Calculated properties

Experiment gives unstrained GaCuS2 (I-42d) a volume of 18.75 Å³/atom (diffraction). DFT-r2SCAN predicts that chalcopyrite GaCuS2 (-2% uniaxial strain along [110]) has a volume of 18.4 Å3/atom.

DFT-PBEsol predicts that TiIrScSi2 (C2/m) has a volume of 15.6 Å3/atom.

DFT-r2SCAN predicts that Cu2Pd7Sr3 (R-3m) (at 2.5 GPa) has a volume of 18.4 Å3/atom.

DFT-PBEsol gives BeMgGe2P4 (I-4) a volume of 19.6 Å3/atom.

r²SCAN+D3(BJ)+SOC gives ScSiSe3 (P-31m) a volume of 24.3 Å3/atom.

PET-MAD-S 1.6 (machine-learned potential) predicts that CuBaTe2 (P4/nmm) (+0.5% biaxial strain in the (001) plane) has a volume of 31.0 Å3/atom.

HSE03 predicts that Sn8InTlZn6Ba4 (I-42m) has a volume of 27.4 Å3/atom.

rev-vdW-DF2 gives Hf3VSe8 (R-3m) a volume of 24.3 Å3/atom.

DFT-PBEsol gives ordered BaAgBiSe1.5S1.5 (Pm) a volume of 26.8 Å3/atom.

DFT-r2SCAN predicts that Sr2CaPBi (P4/mmm) (at 1.5 GPa) has a volume of 34.6 Å3/atom.

DFT-r2SCAN gives Pb2ScBiO6 (R-3) a volume of 14.2 Å3/atom.

DFT-r2SCAN gives AlW4Mo5 (P4/mmm) a volume of 15.7 Å3/atom.

SevenNet-l3i5 (machine-learned potential) gives ZnCeGe (P63/mmc) a volume of 22.1 Å3/atom.

DFT-PBEsol predicts that Ta2HfGe2 (P4/mbm) (+2% uniaxial strain along [110]) has a volume of 17.0 Å3/atom.

DFT-r2SCAN predicts that NiAs-type AlP has a volume of 16.0 Å3/atom.

MACE-MPA-0 (machine-learned potential) gives KAuSe2O8 (P-1) a volume of 19.5 Å3/atom.

DFT-PBEsol gives SnFeMg (P4/nmm) (spins parallel) a volume of 18.3 Å3/atom.

DFT-r2SCAN gives Al3Ir7 (C2/m) (-1% biaxial strain in the (010) plane) a volume of 13.8 Å3/atom.

OFR2 predicts that ZnAuY4 (P4/mmm) has a volume of 26.0 Å3/atom.

DFT-PBEsol predicts that Al3In4As4P3 (R3m) has a volume of 24.7 Å3/atom.

Measurements on unstrained CaTiO3 (I4/mcm) find a volume of 11.76 Å³/atom (298 K, diffraction). SOGGA11 predicts that tetragonal CaTiO3 (I4/mcm) (-1.5% uniaxial strain along [110]) has a volume of 11.5 Å3/atom.

Measurements on KN3 (I4/mcm) find a volume of 16.62 Å³/atom (diffraction). rMS-RPBEl predicts that KN3 (R-3m) has a volume of 23.2 Å3/atom.

In experiments on HgSe (F-43m), the volume is 28.15 Å³/atom (diffraction). DFT-PBEsol predicts that rock-salt HgSe has a volume of 22.9 Å3/atom.

DFT (LDA) predicts that Na3ClBr2 (P-3m1) has a volume of 23.1 Å3/atom.